DFT results

Within HSE06, tetragonal SrZn4Ge3 (No. 123) is found to have a volume per atom of 19.7 A^3/atom.

hexagonal UAgSi (No. 194) was studied in PBEsol, where its volume per atom equals 18.0 A^3/atom.

trigonal Rh3Zn2Sb (No. 164) (under uniaxial strain of -1.6% in the [11-20] direction) was studied in PBEsol, where its volume per atom equals 14.4 A^3/atom.

Within SCAN+rVV10, tetragonal MnAlGe (manganese aluminum germanide) (No. 107) is found to have a volume per atom of 12.6 A^3/atom. Measurements on MnAlGe (P4/nmm) find a volume of 15.15 Å³/atom (diffraction).

LaYO3 (Imma) (-2% biaxial strain in the (100) plane) was studied in r²SCAN, where its volume per atom equals 15.1 A^3/atom.

Within rev-vdW-DF2, rhombohedral TiPt2S6 (No. 148) (external pressure of 1.5 GPa) is found to have a volume per atom of 18.3 A^3/atom.

Within HSE06, NiCo6Ag (P4/mmm) (remark: doubtful: the cell isn't fully relaxed) is found to have a volume per atom of 12.8 A^3/atom.

Mn2Ni3Au3 (Pmmm) was studied in PBEsol, where its volume per atom equals 13.5 A^3/atom.